crystal, symmetry, case, theory, remark, result, lab value
hcp Re, P63/mmc, at 4 GPa, PBE, -, D(E) averaged from about 0.2 eV below to about 0.2 eV above EF 0.861 states/eV per atom; Fermi-surface average of vF 5.436 10⁵ m/s, -
body-centered cubic Li, -, -4.5% biaxial strain in the (001) plane, WC, -, "D(E) averaged from about 0.2 eV below to about 0.2 eV above EF 0.486 states/eV per atom; Fermi-surface average of vF 8.210 10⁵ m/s; direction-averaged Drude plasma frequency 6.722 eV; intraband plasma frequency ωp (E ∥ ab) 6.738 eV; intraband plasma frequency ωp (E ∥ c) 6.691 eV; bulk resistivity × MFP, directional mean 9.377 10⁻¹⁶ Ω m²", "unstrained Li (Im-3m): plasma energy = 6.4 eV (by fitting optical data), plasma energy = 6.4 eV (Drude fit to optical data)"
AgCNi3, Pm-3m, -, LDA, -, D(E) averaged from about 0.2 eV below to about 0.2 eV above EF 0.992 states/eV per atom; max. atomic spin moment ms 0.000 μB, -
hcp Os, -, at 6 GPa, r2SCAN, -, D(E) averaged from about 0.2 eV below to about 0.2 eV above EF 0.567 states/eV per atom; Fermi-surface average of vF 8.296 10⁵ m/s, -
Heusler ScCu2Ga, -, -, r2SCAN, -, D(E) averaged from about 0.2 eV below to about 0.2 eV above EF 0.318 states/eV per atom; Fermi-surface average of vF 6.475 10⁵ m/s, -
alpha-Ta2C, -, -, PBE, -, D(E) averaged from about 0.2 eV below to about 0.2 eV above EF 0.239 states/eV per atom, -
TiMoC, "I41md, #109", -, PBEsol, -, D(E) averaged from about 0.2 eV below to about 0.2 eV above EF 0.679 states/eV per atom; G_VRH 83.38 GPa; VRH Young's modulus 220.9 GPa; elastic constant C11 459.9 GPa; elastic constant C12 141.8 GPa; elastic constant C13 112.3 GPa, -
Ti3CN, "R3m, #160", -, PBEsol, -, D(E) averaged from about 0.2 eV below to about 0.2 eV above EF 0.706 states/eV per atom; near-EF spin polarization -0.30 %; max. atomic spin moment ms 0.057 μB; direction-averaged Drude plasma frequency 2.966 eV; intraband plasma frequency ωp (E ∥ ab) 3.077 eV; intraband plasma frequency ωp (E ∥ c) 2.732 eV, -
rock salt ZrC, "Fm-3m, #225", at 16 GPa, PW91, -, D(E) averaged from about 0.2 eV below to about 0.2 eV above EF 0.145 states/eV per atom, -
Cu2TlS2, I4/mmm, -, SCAN, -, D(E) averaged from about 0.2 eV below to about 0.2 eV above EF 0.521 states/eV per atom, -
YLi2B2C, I4/mmm, -, PBE, -, D(E) averaged from about 0.2 eV below to about 0.2 eV above EF 0.314 states/eV per atom, -
rock salt TiC, -, +1.6% biaxial strain in the (001) plane, r2SCAN, -, "D(E) averaged from about 0.2 eV below to about 0.2 eV above EF 0.131 states/eV per atom; direction-averaged Drude plasma frequency 3.743 eV; intraband plasma frequency ωp (E ∥ ab) 3.730 eV; intraband plasma frequency ωp (E ∥ c) 3.769 eV; bulk resistivity × MFP, directional mean 24.08 10⁻¹⁶ Ω m²; ρλ perpendicular to the c-axis 24.52 10⁻¹⁶ Ω m²", -
TiTaCN, "P4/mmm, #123", -, PBEsol, -, D(E) averaged from about 0.2 eV below to about 0.2 eV above EF 0.358 states/eV per atom; Fermi-surface average of vF 7.689 10⁵ m/s; G_VRH 216.4 GPa; VRH Young's modulus 530.0 GPa; elastic constant C11 596.6 GPa; elastic constant C12 234.8 GPa, -
D022 NbPd3, "I4/mmm, #139", -, PBEsol, -, "D(E) averaged from about 0.2 eV below to about 0.2 eV above EF 0.464 states/eV per atom; Fermi-surface average of vF 4.588 10⁵ m/s; direction-averaged Drude plasma frequency 4.451 eV; intraband plasma frequency ωp (E ∥ ab) 4.782 eV; intraband plasma frequency ωp (E ∥ c) 3.700 eV; bulk resistivity × MFP, directional mean 13.37 10⁻¹⁶ Ω m²", -
Ag, "Fm-3m, #225", "+1.5% biaxial strain in the (001) plane, other dimensions held", revPBE, doubtful, D(E) averaged from about 0.2 eV below to about 0.2 eV above EF 0.279 states/eV per atom, -
TiVCN, "P3m1, #156", -, PBE, -, "D(E) averaged from about 0.2 eV below to about 0.2 eV above EF 0.306 states/eV per atom; Fermi-surface average of vF 3.180 10⁵ m/s; direction-averaged Drude plasma frequency 3.123 eV; intraband plasma frequency ωp (E ∥ ab) 2.627 eV; intraband plasma frequency ωp (E ∥ c) 3.932 eV; bulk resistivity × MFP, directional mean 18.46 10⁻¹⁶ Ω m²", -